C26H8F2N4S4 (P-1): calculated and measured properties

Volume: expt.: 12.41 Å³/atom (298 K, diffraction) | calculated: r2SCAN+rVV10 11.65 Å³/atom